Computed values

When BN (P6̄m2) is calculated with rVV10, the length of lattice vector a is 2.516 angstrom, the calculated density is 2.268 g/cm³, the average nearest-neighbor distance is 1.453 angstrom, the shortest center-to-vertex distance in the B coordination polyhedron is 1.453 angstrom and the distance from B to its farthest first-shell neighbor is 1.453 angstrom. Experimentally, it has a = 2.504, c = 6.674 Å (α-BN, graphite type). Experimentally, BN (phase not stated) has a density of 2.25 g/cm³ (300 K).

When HgZn₄S₃Se₂ (R3m) is calculated with DFT-PBEsol, the length of lattice vector a is 3.916 angstrom, the c is 48.83 angstrom, the calculated density is 5.502 g/cm³ and the average nearest-neighbor distance is 2.372 angstrom.

We ran DFT-PBE on HfZr2NbO8 (P-4m2) (-1.5% biaxial strain in the (001) plane) and found that its length of lattice vector a is 3.546 angstrom, its c is 10.51 angstrom, its calculated density is 7.311 g/cm³, its average nearest-neighbor distance is 2.050 angstrom, its shortest center-to-vertex distance in the Zr coordination polyhedron is 2.060 angstrom and its distance from Zr to its farthest first-shell neighbor is 2.061 angstrom.

When MnFeCo2Ni4 (Pmm2) (+2.4% uniaxial strain along [001]) is calculated with DFT-PBEsol, the length of lattice vector a is 3.465 angstrom, the b-axis length is 3.473 angstrom, the c is 7.147 angstrom, the calculated density is 8.945 g/cm³, the average nearest-neighbor distance is 2.452 angstrom and the shortest center-to-vertex distance in the Fe coordination polyhedron is 2.448 angstrom.

When MoSiC2 (P3m1) (at 12 GPa) is calculated with DFT-PBEsol, the length of lattice vector a is 3.041 angstrom, the c is 10.86 angstrom, the calculated density is 5.654 g/cm³, the average nearest-neighbor distance is 1.896 angstrom, the shortest center-to-vertex distance in the C coordination polyhedron is 1.848 angstrom and the distance from C to its farthest first-shell neighbor is 2.066 angstrom.

When TiCrSi4 (P2) is calculated with DFT-PBE, the length of lattice vector a is 4.587 angstrom, the b-axis length is 12.79 angstrom, the c is 4.602 angstrom and the β (conventional cell) is 119.6 °.

We ran DFT-PBE on Cu₃TeS₃Cl (R3m) (biaxial ε∥ = -0.8%, (0001) plane) and found that its length of lattice vector a is 7.378 angstrom, its c is 10.39 angstrom, its calculated density is 4.575 g/cm³, its average nearest-neighbor distance is 2.328 angstrom, its shortest center-to-vertex distance in the S coordination polyhedron is 2.289 angstrom and its distance from S to its farthest first-shell neighbor is 2.437 angstrom. When unstrained Cu3TeS3Cl (R3m) is measured, a = 7.35, c = 10.387 Å (diffraction).

We ran DFT-PBE on InSb-I (ε_[111] = -1.2%, uniaxial) and found that its length of lattice vector a is 6.622 angstrom, its calculated density is 5.413 g/cm³, its average nearest-neighbor distance is 2.858 angstrom, its shortest center-to-vertex distance in the Sb coordination polyhedron is 2.858 angstrom, its distance from Sb to its farthest first-shell neighbor is 2.871 angstrom and its average Poisson strain is 0.278 %. As measured, unstrained InSb (zincblende, F-43m) has a = 6.479 Å and a density of 5.8 g/cm³ (300 K).